[hybrid DFT (HSE06)] trigonal GeSi5 (space group P3m1, #156): theoretical widest gap near the Fermi level = 1.240 eV, theoretical gap between filled and empty levels = 1.240 eV
[B3LYP] beta-H2CdO2, P dopant on an O site, -1.6% biaxial strain in the (0001) plane (indexed on the ordered cell), 1 in 12 (remark: doubtful): theoretical widest gap near the Fermi level = 1.226 eV [lab value: H2CdO2 (P-3m1): band gap 4.45 eV (nanostructure, 40 nm, optical absorption)]